Computed values

ScCo2AlGa (space group Cmmm, orthorhombic), m/n superlattice, m = 1, n = 1 by revTPSS → electronic density of states near the Fermi level (within about 0.4 eV) 0.667 states/eV per atom
BaLa2O2 (space group I4/mmm, tetragonal) by BLYP → electronic density of states near the Fermi level (within about 0.4 eV) 0.986 states/eV per atom
YLuGe2 (space group Pbcm, orthorhombic), m/n superlattice, m = 2, n = 2 by DFT (r2SCAN) → electronic density of states near the Fermi level (within about 0.4 eV) 0.444 states/eV per atom
HfZrTi2Te8 (space group P2/m), 2 + 2 superlattice by vdW-DF-C09 → electronic density of states near the Fermi level (within about 0.4 eV) 0.450 states/eV per atom
HfNiGe (space group P-6m2, hexagonal) by DFT (r2SCAN) → electronic density of states near the Fermi level (within about 0.4 eV) 0.468 states/eV per atom
Hf2ZnN (space group Cmcm, orthorhombic) by DFT (LDA) → electronic density of states near the Fermi level (within about 0.4 eV) 0.406 states/eV per atom
HfGe (space group Pnma, orthorhombic) by DFT-PBEsol → electronic density of states near the Fermi level (within about 0.4 eV) 0.278 states/eV per atom
Rh3Fe (space group P63/mmc) by DFT (r2SCAN) → electronic density of states near the Fermi level (within about 0.4 eV) 1.079 states/eV per atom, spin polarization near the Fermi level 5.54 %, highest spin moment of any atom 3.352 Bohr magnetons
BaSrMg4Cu2In2 (space group P4mm), 1 + 1 superlattice by vdW-DF2 → electronic density of states near the Fermi level (within about 0.4 eV) 0.656 states/eV per atom
RhAuCd2In2 (space group P4mm, tetragonal), m/n superlattice, m = 1, n = 1 by DFT (r2SCAN) → electronic density of states near the Fermi level (within about 0.4 eV) 0.467 states/eV per atom
Ti3S (space group Cmcm, orthorhombic) by DFT (LDA) → electronic density of states near the Fermi level (within about 0.4 eV) 0.868 states/eV per atom
Ta2Ni3 (space group P4/nmm, tetragonal) by DFT (LDA) → electronic density of states near the Fermi level (within about 0.4 eV) 0.534 states/eV per atom
FeB-type TiSi (space group Pnma, orthorhombic) by DFT (LDA) → electronic density of states near the Fermi level (within about 0.4 eV) 0.422 states/eV per atom
NbVMo2B4 (space group Amm2, orthorhombic) by r2SCAN-L → electronic density of states near the Fermi level (within about 0.4 eV) 0.429 states/eV per atom
Ag3Sn (space group Imm2, orthorhombic) by LAK → electronic density of states near the Fermi level (within about 0.4 eV) 0.263 states/eV per atom
La2VWN4 (space group Pmmm, orthorhombic), m/n superlattice, m = 3, n = 3 by DFT-PBEsol → electronic density of states near the Fermi level (within about 0.4 eV) 0.349 states/eV per atom, polycrystalline shear modulus in the Voigt-Reuss-Hill approximation 128.7 GPa, aggregate Young's modulus Y (VRH) 316.1 GPa, Poisson's ratio (Hill) 0.228, longitudinal sound velocity vl (polycrystalline) 6.491 km/s, aggregate shear-wave velocity VS 3.855 km/s
Pd2NiPtSi2 (space group Pmm2, orthorhombic), m/n superlattice, m = 3, n = 3 by DFT-PBEsol → electronic density of states near the Fermi level (within about 0.4 eV) 0.217 states/eV per atom
L12 CoPt3 by LDA (VWN) → electronic density of states near the Fermi level (within about 0.4 eV) 1.370 states/eV per atom, spin polarization near the Fermi level -41.37 %, highest spin moment of any atom 1.866 Bohr magnetons [experiment: ordered moment = 1.64 μB (for Co, polarized neutron diffraction)]
MnCoPtGa (space group F-43m, cubic) by mBEEF → electronic density of states near the Fermi level (within about 0.4 eV) 0.290 states/eV per atom, spin polarization near the Fermi level 34.47 %, highest spin moment of any atom 3.645 Bohr magnetons
SnGe4C (space group Cm, monoclinic) by TASK → electronic density of states near the Fermi level (within about 0.4 eV) 0.085 states/eV per atom
MgCu2SnSe2S2 (space group P222, orthorhombic), m/n superlattice, m = 2, n = 2 by DFT-PBEsol → electronic density of states near the Fermi level (within about 0.4 eV) 0.231 states/eV per atom
cubic Laves phase NbCo2 by AM05 → electronic density of states near the Fermi level (within about 0.4 eV) 1.546 states/eV per atom
VS2 (space group P-3m1, trigonal) by rev-vdW-DF2 → electronic density of states near the Fermi level (within about 0.4 eV) 0.617 states/eV per atom
CuPtAl3 (space group P2/m, monoclinic), m/n superlattice, m = 1, n = 1 by DFT (r2SCAN) → electronic density of states near the Fermi level (within about 0.4 eV) 0.191 states/eV per atom
Zr2TaBi (space group P4/mmm, tetragonal) by WC → electronic density of states near the Fermi level (within about 0.4 eV) 0.744 states/eV per atom
WIr2 (space group C2/m, monoclinic) by r2SCAN+D3(BJ) → electronic density of states near the Fermi level (within about 0.4 eV) 0.775 states/eV per atom
W2Ag2CuAl3 (space group P4mm) by r2SCAN+rVV10 (remark: doubtful: the average over energy may be far from the value at the Fermi level itself, and can even change the other way) → electronic density of states near the Fermi level (within about 0.4 eV) 0.553 states/eV per atom
CoCu2Ni2 (space group I4mm, tetragonal) by DFT-PBEsol → electronic density of states near the Fermi level (within about 0.4 eV) 1.104 states/eV per atom, spin polarization near the Fermi level -39.86 %, highest spin moment of any atom 1.686 Bohr magnetons
La2Lu2Si2O (space group I4/mmm, tetragonal) by DFT (r2SCAN) → electronic density of states near the Fermi level (within about 0.4 eV) 0.698 states/eV per atom
monoclinic CoGe by DFT-PBEsol → electronic density of states near the Fermi level (within about 0.4 eV) 0.681 states/eV per atom
CoPdNi6Ge4 (space group P4mm, tetragonal), m/n superlattice, m = 2, n = 2 by DFT (r2SCAN) → electronic density of states near the Fermi level (within about 0.4 eV) 0.469 states/eV per atom
WBC (space group P2/m), 1 + 1 superlattice by r2SCAN+SOC → electronic density of states near the Fermi level (within about 0.4 eV) 0.291 states/eV per atom